We ran a calculation of effective masses (r²SCAN on HSE06's structure, without spin-orbit coupling) on enargite-type Cu3PS4 and found that its distance from the electrons' edge to the other spin's is 0.00 eV, its electrons' distance to the next band at their edge is 0.38 eV, its holes' least distance to the next band, among the states near their edge is 0.00 eV, its hole mass in the lightest direction is 0.77 mₑ, its hole mass in the heaviest direction is 1.54 mₑ and its distance from the holes' edge to the other spin's is 0.00 eV.
When MgGeP2 (I-42d) is calculated with r2SCAN meta-GGA, the formation energy is -0.40 eV per atom.
When GdK3I6 (P2_1/c) is calculated with r²SCAN+U ΔSCF, scaled to measurement, the estimated energy of Ce³⁺'s lowest 4f-5d absorption is 3.19 eV.
We ran r2SCAN meta-GGA on Pt5SiSb (P4/mmm) and found that its volume is 16.1 Å³ per atom.
When Cu2ZnGeTe3S (Cm) is calculated with HSE06+D3, the magnetic moment is 0.00 μB per atom.
When La4Sb3Te (I4/mmm) is calculated with r²SCAN+rVV10, the volume is 34.5 Å³ per atom.
When Sn15MnCa16O48 (P-1) is calculated with r²SCANh (remark: the magnetic order is undecided), the largest atomic moment is 2.64 μB and the magnetisation is 0.04 T.
When GaZn2CuTe4 (I-42m) is calculated with DD-r²SCANH with spin-orbit coupling, the theoretical band gap is 1.55 eV.
Experiment gives PrScO3 (Pnma) a band gap of 4.74 eV. We ran HSE06 hybrid DFT on PrScO3 (Pnma) (remark: 4f levels left out) and found that its theoretical least direct gap is 6.11 eV.
We ran HSE06 hybrid DFT on MgHgS2 (I-42d) and found that its volume is 24.2 Å³ per atom.
When Se on S's site in Sc4SeS5 (C2/m) is calculated with the study of a defect in HSE06 (in r²SCAN's lattice), the defect's donor level by HSE06, below the conduction-band bottom is 0.68 eV and the defect's deepest level by HSE06, from the nearer band edge is 0.34 eV.
We ran DD-RSH-CAM with spin-orbit coupling on CaWO4 (I41/a) and found that its theoretical excess of the least direct gap over the band gap by DD-RSH-CAM is 0.00 eV.
When Ni3(PO4)2·8H2O (C2/m) is calculated with r²SCAN+U+rVV10, the exfoliation energy is 54.5 meV/Å².
Measurements on WBi2O6 (Pca21) find a formation enthalpy of -1441 kJ/mol (oxide-melt solution calorimetry). We ran r2SCAN meta-GGA on WBi2O6 (C2/m) and found that its formation energy is -1.82 eV per atom.
We ran r²SCAN+rVV10 on NbSe2Cl2 (P-1) and found that its bulk modulus is 30 GPa.
We ran r²SCAN+rVV10 on neutral Va(S) in BiLaS3 (Pnma) (S-rich) and found that its formation energy is 2.61 eV.
When a (123)-oriented surface of Ga8Ag3Ca3 (Immm) is calculated with r2SCAN meta-GGA, the work function is 3.92 eV.
When WTi4C5 (I4/m) is calculated with r2SCAN meta-GGA, the formation energy is -0.84 eV per atom.
When a (11-3)-oriented surface of Bi8Lu7CaO32 (P1) is calculated with r2SCAN meta-GGA (remark: may be polar), the surface energy is 0.94 J/m².
When Co2HoGe2 (I4/mmm) is calculated with r2SCAN meta-GGA, the density is 9.10 g/cm³, the energy above competing phases is -65 meV/atom and the states at Fermi level is 0.48 per eV per atom.
When CdFe2O(PO4)2 (Pnma) is calculated with r²SCAN+U, the bulk modulus is 98 GPa.
When BiYO3 (R3c) is calculated with HSE06 hybrid DFT, the volume is 16.4 Å³ per atom.
When a (331)-oriented surface of Pd2MgLi (Fm-3m) is calculated with r2SCAN meta-GGA, the work function is 3.76 eV.
We ran r2SCAN meta-GGA on He(i) in Al10Pd2La (Fmmm) and found that its binding energy of one added He atom is -2.40 eV, its volume that one added He atom takes up is 12.4 Å³ and its change of the cell's net moment with one He atom added is 0.00 μB.